{"formula": "ScNi5", "sg": "P6/mmm", "xc": "DFT (r2SCAN)", "V/N [Å³/atom]": 12.5, "observed": "volume = 12.34 Å³/atom (diffraction)"}
{"formula": "WTe2", "sg": "Pmn21", "xc": "vdW-DF3-opt2", "V/N [Å³/atom]": 25.9}
{"formula": "CuAu-ordered InGaP2", "sg": "P-4m2", "xc": "B3LYP", "V/N [Å³/atom]": 23.9}
{"formula": "Cu2Mg3O5", "sg": "C2/m", "xc": "r²SCAN+U", "V/N [Å³/atom]": 10.2}
{"formula": "Sc3PtCu2", "sg": "P-3m1", "xc": "DFT (PBEsol)", "V/N [Å³/atom]": 16.8}
{"formula": "YTeBr", "sg": "Pmmn", "xc": "r²SCAN+rVV10", "V/N [Å³/atom]": 34.6}
{"formula": "nevskite (bismuth monoselenide)", "xc": "r²SCAN+rVV10", "V/N [Å³/atom]": 30.1, "observed": "BiSe (Fm-3m): volume = 26.87 Å³/atom (diffraction)"}
{"formula": "Na3GaS3", "sg": "P21/c", "xc": "DFT (r2SCAN)", "V/N [Å³/atom]": 22.2}
{"formula": "RbTbSe2", "sg": "R-3m", "xc": "DFT (r2SCAN)", "V/N [Å³/atom]": 30.8, "observed": "volume = 30.37 Å³/atom (153 K, diffraction)"}
{"formula": "Sc3AsTe2", "sg": "C2/m", "xc": "DFT (r2SCAN)", "V/N [Å³/atom]": 23.9}
{"formula": "Mg2ZrIn3", "sg": "Cmmm", "xc": "DFT (r2SCAN)", "V/N [Å³/atom]": 21.7}
{"formula": "matlockite-type strontium chlorofluoride", "sg": "P4/nmm", "xc": "DFT (r2SCAN)", "V/N [Å³/atom]": 19.8, "observed": "volume = 19.74 Å³/atom (diffraction)"}